| Compound | Space group | System | Functional | Remark | Result | observed |
|---|---|---|---|---|---|---|
| SrIn2SnO6 | R3, no. 146 | neutral In_Sn center, supercell size: 40 atoms | DD-PBE0 | doubtful: the run may have ended in a false, metastable or unconverged electronic or spin state | calculated widest DOS gap near the Fermi level EF 2.621 eV; calculated energy gap between occupied and unoccupied states 0.000 eV; largest on-site spin moment 0.246 μB | - |
| CaSO4 (calcium sulfate) | I41/a, no. 88 | In_Ca center, substitution level 1/8 | B3LYP | doubtful: the run may have ended in a false, metastable or unconverged electronic or spin state | calculated widest DOS gap near the Fermi level EF 3.967 eV; calculated energy gap between occupied and unoccupied states 0.000 eV; total spin moment ms of the cell 0.500 μB; largest on-site spin moment 0.213 μB | - |
| MgCd6ZnSe8 | P-42m | neutral Cd vacancy (site 1 of 3), 32-atom cell | DFT-r2SCAN | - | calculated widest DOS gap near the Fermi level EF 1.461 eV; calculated energy gap between occupied and unoccupied states 0.000 eV | - |
| Zn2Si3O8 | C2/m, no. 12 | - | DFT-HSE06 | - | calculated widest DOS gap near the Fermi level EF 5.347 eV; calculated energy gap between occupied and unoccupied states 5.347 eV | - |
| Cd3ZnSeTe3 | Pmm2, no. 25 | S_Te center (next to 3 Cd and 1 Zn), substitution level 1/12 | DD-RSH-CAM | - | calculated widest DOS gap near the Fermi level EF 1.781 eV; calculated energy gap between occupied and unoccupied states 1.781 eV | - |
| RbKAuSb | P21/m, no. 11 | - | DFT-HSE06 | - | calculated widest DOS gap near the Fermi level EF 1.451 eV; calculated energy gap between occupied and unoccupied states 1.451 eV | - |
| anticotunnite lithium oxide | - | P_O center, substitution level 1/16 | DFT-HSE06 | - | calculated widest DOS gap near the Fermi level EF 3.969 eV; calculated energy gap between occupied and unoccupied states 1.668 eV; total spin moment ms of the cell 1 μB; largest on-site spin moment 0.409 μB | undoped Li2O (Fm-3m): band gap 8.0 eV |
| KMg2Cd2As3 | R-3m | neutral Ar interstitial, 32-atom cell | TASK | - | calculated widest DOS gap near the Fermi level EF 1.340 eV; calculated energy gap between occupied and unoccupied states 1.340 eV | - |
| KNiRhCl6 | P312, no. 149 | neutral Kr_i center, supercell size: 27 atoms | DFT-r2SCAN | - | calculated widest DOS gap near the Fermi level EF 2.066 eV; calculated energy gap between occupied and unoccupied states 2.066 eV | - |
| InGa3S4 | R3m, no. 160 | Zn_Ga center (site 1 of 3), substitution level 1/12 | HSE06+D3(BJ) | - | calculated widest DOS gap near the Fermi level EF 1.704 eV; calculated energy gap between occupied and unoccupied states 0.000 eV | - |
| Cs2MgFeC6N6 | Fm-3m, no. 225 | neutral Va_N center, supercell size: 32 atoms | DD-PBE0 | doubtful | calculated widest DOS gap near the Fermi level EF 3.730 eV | - |
| Ga3AlAs4 | R3m, no. 160 | neutral Va_Al center (site 1 of 2), supercell size: 48 atoms | DFT-HSE06 | - | calculated widest DOS gap near the Fermi level EF 0.697 eV; calculated energy gap between occupied and unoccupied states 0.000 eV | Ga0.75Al0.25As (alloy, F-43m): band gap 1.81 eV (film, 300 K, direct, reflectivity) |
| HgZn5Se3Te3 | P3m1, no. 156 | - | DFT-PBEsol | - | calculated widest DOS gap near the Fermi level EF 0.267 eV; calculated energy gap between occupied and unoccupied states 0.267 eV | - |
| Hf3TiS8 | R-3m | - | HSE06+D3(BJ) | - | calculated widest DOS gap near the Fermi level EF 1.136 eV; calculated energy gap between occupied and unoccupied states 1.136 eV | - |
| SnS2 (tin disulfide) | Fd-3m, no. 227 | Au_Sn center, 12.5% Au doping | mBJ | - | calculated widest DOS gap near the Fermi level EF 0.803 eV; calculated energy gap between occupied and unoccupied states 0.000 eV | undoped SnS2 (phase not stated): band gap 2.18 eV (bulk) |
| CsLaIn2Br6 | R3, no. 146 | - | DFT (LDA) | - | calculated widest DOS gap near the Fermi level EF 2.783 eV; calculated energy gap between occupied and unoccupied states 2.783 eV | - |